{"compound": "O5Ta2", "space_group": "Pmmn, No. 59", "system": "(0 1 0) surface, t_film = 19.5 Å", "method": "HSE06@PBE", "calculated band gap [eV]": 2.78, "observed": "bulk O5Ta2 (phase not stated): band gap = 4.0 eV (approximate)"}
{"compound": "orthorhombic CdO3Sn", "method": "HSE06@PBE", "calculated band gap [eV]": 2.15, "observed": "optical gap = 3.0 eV (at an unstated temperature)"}
{"compound": "HfSSe", "space_group": "P3m1", "system": "sheet, 2 layers", "method": "HSE06@PBE", "calculated band gap [eV]": 1.46}
{"compound": "BaO4Se", "space_group": "Pnma, No. 62", "system": "(1 0 0) surface, t_film = 4.6 Å", "method": "LAK", "calculated band gap [eV]": 4.70}
{"compound": "LaNbO4", "space_group": "I41/a", "system": "(001) surface, 5.8 Å film", "method": "optB88-vdW", "calculated band gap [eV]": 4.11, "observed": "bulk LaNbO4 (monoclinic fergusonite, C2/c): band gap = 4.35 eV (powder, UV-vis diffuse reflectance)"}
{"compound": "HgMg3STe3", "space_group": "P3m1, No. 156", "system": "(11-20) surface, t_film = 4.5 Å", "method": "HSE06@PBE", "calculated band gap [eV]": 3.15}
{"compound": "GeSe2", "space_group": "Fdd2, No. 43", "system": "(0 1 0) surface, t_film = 21.3 Å", "method": "PBE+D3", "calculated band gap [eV]": 1.46, "observed": "bulk GeSe2 (amorphous): optical gap = 2.2 eV (optical absorption)"}
{"compound": "MgTe3Zn2", "space_group": "Imm2, No. 44", "system": "(1 0 0) surface, t_film = 4.4 Å", "method": "r2SCAN meta-GGA", "calculated band gap [eV]": 3.06}
{"compound": "Ag2GaInTe4", "space_group": "I-4, No. 82", "method": "DFT-LDA", "calculated band gap [eV]": 0.20, "observed": "AgGa0.5In0.5Te2 (alloy, I-42d): band gap = 1.12 eV (film, 295 K, optical absorption edge)"}
{"compound": "tetragonal HfO2", "method": "PBE0@PBE", "calculated band gap [eV]": 7.20, "observed": "HfO2 (phase not stated): band gap = 5.65 eV (indirect)"}
{"compound": "wurtzite AlP", "space_group": "P63mc", "system": "(10-10) surface, 10.0 Å film", "method": "PBE0@PBE", "calculated band gap [eV]": 3.23, "observed": "bulk AlP (F-43m): band gap = 2.49 eV"}
{"compound": "GaN", "system": "slab cut parallel to the (10-10) plane, ~11 Å thick", "method": "vdW-DF-cx", "calculated band gap [eV]": 1.49}
{"compound": "ordered Mg0.8Cd0.2S", "space_group": "I-4m2, No. 119", "system": "(1 0 0) surface, t_film = 4.0 Å", "method": "HSE03", "calculated band gap [eV]": 3.72}
{"compound": "FeB-type SiTi", "space_group": "Pnma, No. 62", "system": "(1 0 0) surface, t_film = 16.3 Å", "method": "PW91", "calculated band gap [eV]": 0.00, "observed": "bulk SiTi (Pnma): band gap = 0 eV (metallic, no gap)"}
{"compound": "SnPb3S4", "space_group": "Pm-3m", "method": "PBE0", "remark": "doubtful: the run may have ended in a false, metastable or unconverged electronic or spin state", "calculated band gap [eV]": 0.00}
{"compound": "B2PSb", "space_group": "P3m1, No. 156", "system": "(11-20) surface, t_film = 6.9 Å", "method": "revPBE", "calculated band gap [eV]": 0.60}
{"compound": "anatase-type O2Sn", "system": "(1 1 0) surface, t_film = 5.7 Å", "method": "HSE06@PBE", "calculated band gap [eV]": 3.60, "observed": "bulk O2Sn (rutile, P42/mnm): band gap = 3.5 eV"}
{"compound": "O4TiV", "space_group": "Cmmm, No. 65", "system": "(1 0 0) surface, t_film = 13.0 Å", "method": "AM05", "calculated band gap [eV]": 0.00}
{"compound": "Al6InO12Y", "space_group": "P1, No. 1", "method": "GGA-PBE", "calculated band gap [eV]": 3.44}
{"compound": "Br12Cs3Pb4Tl", "space_group": "Pm, No. 6", "method": "PBE0@PBE", "calculated band gap [eV]": 4.37}
{"compound": "GaSb", "system": "(1 1 0) surface, t_film = 17.6 Å", "method": "GGA-PBE", "calculated band gap [eV]": 0.37, "observed": "bulk GaSb (zinc blende, F-43m): band gap = 0.81 eV (0 K, low-temperature photoluminescence)"}
{"compound": "AlGa3In4Se4Te4", "system": "2D sheet", "method": "PBE0@PBE", "calculated band gap [eV]": 1.80}
{"compound": "B2NP", "space_group": "P3m1, No. 156", "method": "HSE06@PBE", "calculated band gap [eV]": 1.05}
{"compound": "InGaNAs", "space_group": "P3m1", "system": "(11-20) surface, 3.8 Å film", "method": "PBE+D3(BJ)", "calculated band gap [eV]": 1.70}